Simulation summary

sodium chromium selenide NaCrSe₂ (#160); HSE03; net moment 0.75 μB/atom; vs measured: NaCrSe2 (R-3m): saturation moment per atom = 0.75 μB (single crystal, in a saturating field, 2 K, SQUID magnetometry)